{"compound": "MoMgF6", "space_group": "P-31c", "system": "+1.6% biaxial strain in the (0001) plane", "method": "r²SCAN", "V/N [Å³/atom]": 13.0}
{"compound": "Pd2Ir", "space_group": "I4/mmm", "system": "at 12 GPa", "method": "PBEsol", "electronic DOS in a window of about ±0.2 eV centered on the Fermi energy [states/eV per atom]": 1.666, "avg. Fermi velocity v_F [10⁵ m/s]": 3.429}
{"compound": "Al2Cu6CoRu3", "space_group": "Cm", "method": "PET-OMat-S (machine-learned potential)", "incompressibility [GPa]": 169}
{"compound": "InCa2", "space_group": "P-62m", "system": "on the lattice of Sr2In", "method": "HSE12", "incompressibility [GPa]": 12}
{"compound": "AlYBaO4", "space_group": "I4mm", "method": "SCAN+rVV10", "calculated energy gap [eV]": 3.54}
{"compound": "Au4PdY", "space_group": "Cmcm", "method": "PBEsol", "frequency of the lowest Γ-point optical mode (negative values denote imaginary frequencies) [cm-1]": 23.59}
{"compound": "FeMn3Ti4", "space_group": "P4/mmm", "system": "+3% biaxial strain in the (100) plane", "method": "r2SCAN-L", "calculated energy gap [eV]": 0.00}
{"compound": "CSe2", "space_group": "Pa-3", "system": "at 3 GPa", "method": "mBJ", "calculated smallest direct gap [eV]": 2.381}
{"compound": "In5LiS4Se4", "space_group": "P-42m", "system": "-2% uniaxial strain along [110]", "method": "GW (G0W0 from HSE06)", "calculated energy gap [eV]": 2.45}
{"compound": "LuI3", "space_group": "P63/m", "system": "+5.4% shear strain between [0001] and [11-20]", "method": "HSE06+D3", "mean NN distance [angstrom]": 2.996, "shortest bond length from I to its first coordination sphere [angstrom]": 2.993, "longest I–X distance (X = first-shell neighbor) [angstrom]": 3.016}
{"compound": "Ga2Al5As4Bi3", "space_group": "R3m", "method": "optPBE-vdW", "V/N [Å³/atom]": 27.8}
{"compound": "Pd8Fe", "space_group": "I4/mmm", "method": "SevenNet-l3i5 (machine-learned potential)", "ΔE_f [eV per atom]": -0.01}
{"compound": "Ga4TeSe3", "space_group": "Cm", "system": "+0.8% uniaxial strain along [010]", "method": "rev-vdW-DF2", "average electron effective mass [m₀]": 0.10}
{"compound": "SnCdO2", "space_group": "Imma", "method": "rVV10", "V/N [Å³/atom]": 17.9}
{"compound": "In2Ga2N3As", "space_group": "R3m", "method": "PET-OMAD-S (machine-learned potential)", "incompressibility [GPa]": 112}
{"compound": "V4GaS8", "space_group": "F-43m", "system": "-1.5% biaxial strain in the (001) plane", "method": "PET-OMAD-S (machine-learned potential)", "V/N [Å³/atom]": 16.3, "expt.": "unstrained V4GaS8 (F-43m): volume = 17.34 Å³/atom (diffraction)"}
{"compound": "BaIrGa2", "space_group": "Cmmm", "method": "r²SCAN", "electronic DOS in a window of about ±0.2 eV centered on the Fermi energy [states/eV per atom]": 0.615, "E − E(Cmcm) [meV/atom]": 111.9}
{"compound": "PdPt4Fe", "space_group": "P4/mmm", "system": "spins parallel", "method": "r2SCAN-L", "net spin moment [μ_B/atom]": 0.64}
{"compound": "Sn8Au2Pd3Co", "space_group": "Pm", "method": "r²SCAN", "average of the 8 shortest interatomic distances from the Co site [angstrom]": 2.662}
{"compound": "AgNiRhCo", "space_group": "Cmm2", "method": "HSE12s", "net spin moment [μ_B/atom]": 0.92}
{"compound": "Sn2Cd2MgO5", "space_group": "Cm", "method": "r²SCAN", "calculated energy gap [eV]": 1.07}
{"compound": "LuCu7O12", "space_group": "Im-3", "method": "SG4", "electronic DOS in a window of about ±0.4 eV centered on the Fermi energy [states/eV per atom]": 0.441}
{"compound": "Cd4ZnS4Se", "space_group": "P1", "system": "-1.5% uniaxial strain along [010]", "method": "HSE06", "lattice constant a [angstrom]": 5.879, "cell parameter along the b axis [angstrom]": 7.032, "c-axis length [angstrom]": 7.190, "density [g/cm³]": 4.832, "mean NN distance [angstrom]": 2.460, "shortest bond length from S to its first coordination sphere [angstrom]": 2.352}
{"compound": "Sn2Pb3Se2Te3", "space_group": "C2/m", "method": "PBEsol", "ΔE_f [eV per atom]": -0.40}
{"compound": "AlAg4Sc5", "space_group": "P4/mmm", "method": "LDA", "electronic DOS in a window of about ±0.2 eV centered on the Fermi energy [states/eV per atom]": 0.777, "VRH shear modulus G [GPa]": 37.51, "Young's modulus (Voigt–Reuss–Hill average) [GPa]": 99.83, "elastic stiffness constant C11 [GPa]": 125.3, "elastic stiffness constant C12 [GPa]": 84.66, "elastic stiffness constant C13 [GPa]": 85.30}
{"compound": "β-HgS", "space_group": "F-43m", "system": "+3.6% uniaxial strain along [110]", "method": "mBJ", "calculated energy gap [eV]": 0.55, "expt.": "HgS (F-43m): optical gap = 0.54 eV (film, absorption edge from transmission and reflection)"}
{"compound": "PaRbF6", "space_group": "Cmme", "method": "rVV10", "ΔE_f [eV per atom]": -3.65}
{"compound": "K2MnI6", "space_group": "Fm-3m", "method": "SevenNet-l3i5 (machine-learned potential)", "V/N [Å³/atom]": 39.2}
{"compound": "GdBi2O4Cl", "space_group": "P4/mmm", "method": "TASK", "maximum local spin moment [Bohr magnetons]": 6.744}
{"compound": "In4Al2P3As3", "space_group": "P3m1", "method": "PET-OMAD-S (machine-learned potential)", "V/N [Å³/atom]": 25.0}
{"compound": "POCl3", "space_group": "Pmn21", "system": "at 4.5 GPa", "method": "HSE06+D3", "calculated smallest direct gap [eV]": 6.393, "median energy of optical excitations [eV]": 12.07}
{"compound": "IrCu5", "space_group": "P4/mmm", "method": "HLE17", "electronic DOS in a window of about ±0.2 eV centered on the Fermi energy [states/eV per atom]": 0.570}